| crystal | symmetry | system | method | remark | calculated lowest direct bandgap [eV] | experiment |
|---|---|---|---|---|---|---|
| vacancy-ordered double perovskite cesium tellurium bromide | Fm$\bar{3}$m | uniaxial strain ∥ [001]: -0.75% | r2SCAN0 | - | 3.803 | - |
| Ag3HfF7 | Cm | +2.4% uniaxial strain along [100] | DD-r2SCANH | - | 5.115 | - |
| AgGaP$_{2}$Se$_{6}$ | P$\bar{3}$1c | -1% (0001) biaxial strain | r2SCAN+D3(BJ) | - | 0.921 | unstrained AgGaP2Se6 (α, orthorhombic, Pbca): band gap 2.6 eV |
| Mg$_{3}$ZnPb$_{2}$S$_{4}$Se$_{2}$ | P1 | - | PBEsol+U | - | 1.973 | - |
| MgCdZnSe3 | P63mc | - | DFT-PBEsol | - | 1.024 | - |
| Ca3Sn2GeF18 | R32 | on the lattice of Sr3Sn2GeF18 | DFT-PBEsol | - | 5.105 | - |
| C4Br6 | C2/m | - | PBEsol+D3(BJ) | - | 3.079 | - |
| C$_{7}$H$_{11}$NO$_{4}$ | P2$_{1}$ | at 2 gigapascals | r2SCAN+rVV10 | - | 4.930 | - |
| H6SeSBr2 | R3m | - | r2SCAN+D3(BJ) | doubtful: it relaxed to a cell whose proportions differ from the given one's by over 8% | 4.726 | - |
| lanthanum aluminum sulfide LaAlS$_{3}$ | R$\bar{3}$c | uniaxial strain ∥ [1$\bar{1}$00]: +1.5% | MN15 | doubtful: the cells may differ in a second way, such as a distortion that only some of them made, so their differences needn't come from the stated change | 4.091 | - |
| low-temperature monoclinic BaBiO3 | P21/c | +3% biaxial strain in the (001) plane | DFT-HSE06 | - | 1.568 | - |
| zinc silicate-V | Imma | +1.5% (001) biaxial strain | DFT-PBEsol | - | 2.334 | unstrained Zn2SiO4 (willemite, R-3): band gap 5.4 eV |
| CsSiN | P4/nmm | - | DFT-r2SCAN | - | 2.984 | - |
| HgGeSe | Pmn21 | +3.6% biaxial strain in the (001) plane, other dimensions held | DFT-r2SCAN | doubtful: it relaxed to a cell whose proportions differ from the given one's by over 8% | 1.248 | - |
| silver aluminum sulfide (AgAlS$_{2}$) | Amm2 | - | HSEsol | - | 1.035 | AgAlS2 (I-42d): band gap 3.19 eV (the energy of the direct band-edge exciton, at 300 K, by thermoreflectance spectroscopy, on a single crystal) |
| C$_{7}$H$_{6}$N$_{2}$O$_{8}$ | C2 | - | DFT (LDA) | - | 2.384 | - |